First-principles data

trigonal PdAgCuBi in P3m1, no. 156
functional: RPBE
remark: doubtful
average band velocity magnitude at E_F: 7.783 10⁵ m/s

orthorhombic BaCaZr₂O₆ in Amm2, no. 38
functional: HSE06@PBE
theoretical E_g (direct): 5.635 eV

orthorhombic Mg₂Hg₂STe₃ in Pmm2, no. 25
functional: PET-OMat-S (machine-learned potential)
G_H: 13.79 GPa
modulus of elasticity (Hill average): 36.71 GPa
polycrystalline Poisson's ratio ν (Hill average): 0.332
polycrystalline P-wave velocity: 3.156 km/s
transverse sound velocity v_t of the polycrystalline aggregate: 1.585 km/s
θ_D^el: 165.5 K

monoclinic copper indium selenide (CuInSe₂) in C2/m, no. 12, lattice parameters set to CuInS₂ values
functional: DFT (PBE)
average nearest-neighbor distance ⟨d_NN⟩: 2.527 angstrom
Se-site bond length averaged over the 6 nearest neighbours: 2.639 angstrom

Ga5AlP4As2 in P3m1, +1.6% uniaxial strain along [11-20]
functional: PET-OMat-S (machine-learned potential)
ΔE vs. the undeformed cell: 1.833 meV atom⁻¹
longitudinal stress in uniaxial tension (+) or compression (−): 1.612 GPa

hexagonal ordered AlSe₀.₅S₀.₅ in P-6m2, no. 187, under biaxial strain of -2.25% in the (0001) plane, other dimensions fixed
functional: GW (G0W0 from PBE)
theoretical E_g (direct): 3.222 eV

monoclinic Mg₄HfSnO₈ in P2/m, no. 10
functional: DFT (r2SCAN)
Mg-site bond length averaged over the 6 nearest neighbours: 2.141 angstrom

hexagonal In₂GaAlS₆ in P-6m2, no. 187, at 2 GPa
functional: HSE06@PBE
theoretical E_g (direct): 1.199 eV

monoclinic Pt₃NiGe₂Si₂ in Pm, no. 6
functional: PET-OMat-S (machine-learned potential)
remark: without LO-TO splitting
highest phonon wavenumber at q = 0 (without LO–TO splitting): 395 cm⁻¹

tetragonal SrPbSn₂O₆ in P4/mmm, no. 123
functional: MACE-MPA-0 (machine-learned potential)
G_H: 81.79 GPa
modulus of elasticity (Hill average): 205.5 GPa
c11: 260.8 GPa
c12: 80.32 GPa
c13: 80.13 GPa
c33: 262.9 GPa

NaCl-type baria
functional: GW (G0W0 from LDA)
theoretical E_g (direct): 3.441 eV
measured: smallest direct gap = 3.98 eV (NaCl type, single crystal, 2 K, direct gap at X point)

tetragonal AgSn₂SbBr₈ in P4mm, no. 99
functional: DFT (r2SCAN)
remark: doubtful
D(E) averaged from about 0.4 eV below to about 0.4 eV above E_F: 0.158 states/eV per atom

monoclinic MgCd₄ZnTe₆ in Cm, no. 8, -0.5% (001) biaxial strain
functional: DFT (PBE)
reciprocal of the direction-averaged inverse hole effective mass: 0.199 m₀
ΔE vs. the undeformed cell: 0.277 meV atom⁻¹
direction-averaged in-plane stress σ_ip (positive for tension): -0.254 GPa

TaRuN2 in P-6
functional: DFT (PBE)
D(E) averaged from about 0.4 eV below to about 0.4 eV above E_F: 0.654 states/eV per atom

rhombohedral MgCdSnGeO₆ in R3, no. 146, +1.5% (0001) biaxial strain
functional: DFT (PBEsol)
electron effective mass: 0.22 m₀

orthorhombic SnSi₂CGe₂ in Imm2, no. 44, -2.4% (010) biaxial strain
functional: DFT (PBE)
a-axis length: 3.744 angstrom
unit-cell edge length b: 11.44 angstrom
unit-cell parameter c: 5.289 angstrom
ρ: 4.868 g/cc
average nearest-neighbor distance ⟨d_NN⟩: 2.108 angstrom
minimum first-shell coordination distance d_min of C: 1.886 angstrom

monoclinic MnFe₃ in C2/m, no. 12
functional: DFT (PBEsol)
theoretical band gap: 0.00 eV

CoNi3Si4 in R3, +6.75% shear strain between [0001] and [11-20]
functional: PET-OMat-S (machine-learned potential)
ΔE vs. the undeformed cell: 9.887 meV atom⁻¹
shear component of the stress tensor: 4.069 GPa

tetragonal InGaAl₂N₄ in I-4, no. 82, at 5 GPa
functional: PBE+D3
mean atomic volume: 11.7 Å³/atom

cubic perovskite potassium trifluoronickelate in Pm-3m, no. 221, ε = +2.4% along [110], all other strain components zero
functional: PBE+U
net spin moment: 0.00 μ_B/atom

tungsten(IV) sulfide (WS₂), ultrathin sheet
functional: rSCAN
EA: 4.08 eV

LaPb3 in Pm-3m
functional: DFT (PBEsol)
mean atomic volume: 29.0 Å³/atom
measured: volume = 29.52 Å³/atom (diffraction)

trigonal PbSi₅C₆ in P3m1, no. 156
functional: PET-MAD-S 1.6 (machine-learned potential)
G_H: 136.9 GPa
modulus of elasticity (Hill average): 329.0 GPa
c11: 393.6 GPa
c12: 98.37 GPa
c13: 62.42 GPa
c33: 419.7 GPa

cubic ordered Si₀.₃₇₅Ge₀.₆₂₅ in P-43m, no. 215
functional: CHGNet 0.3.0 (machine-learned potential)
minimum optical phonon frequency ω_min at the Γ point (imaginary modes negative): -26.53 cm⁻¹

BaCaTi2O6 in P4/mmm
functional: DFT (LDA)
a-axis length: 3.882 angstrom
unit-cell parameter c: 7.743 angstrom
ρ: 5.253 g/cc
average nearest-neighbor distance ⟨d_NN⟩: 2.080 angstrom

monoclinic ordered Sn₀.₂Si₀.₈C in Cm, no. 8, uniaxial strain ε = -0.5% along [010]
functional: DFT (PBEsol)
reciprocal of the direction-averaged inverse hole effective mass: 0.624 m₀
ΔE vs. the undeformed cell: 0.380 meV atom⁻¹
longitudinal stress in uniaxial tension (+) or compression (−): -2.075 GPa

CdCuF3 in P2/m, on the lattice of CaCuF3
functional: DFT (PBE)
average nearest-neighbor distance ⟨d_NN⟩: 1.993 angstrom
Cd-site bond length averaged over the 6 nearest neighbours: 2.292 angstrom

rhombohedral ordered In₁.₅Ga₀.₅O₃ in R3, no. 146, -2% (0001) biaxial strain
functional: HSE06@PBE
theoretical band gap: 2.79 eV

rhombohedral MnFeBr₆ in R3, no. 146
functional: DFT (LDA)
net spin moment: 0.12 μ_B/atom

monoclinic HfO2 in P21/c
functional: r²SCANh
theoretical band gap: 5.46 eV
measured: band gap = 5.7 eV (monoclinic)

trigonal ordered GaSe₀.₂₅S₀.₇₅ in P3m1, no. 156, at 1 GPa
functional: PBE+D3(BJ)
volume change: -2.771 %

trigonal K₂Sn₂CS in P3m1, no. 156
functional: DFT (PBEsol)
remark: doubtful: it includes the strain energy of another functional's geometry
enthalpy of formation: 0.04 eV/atom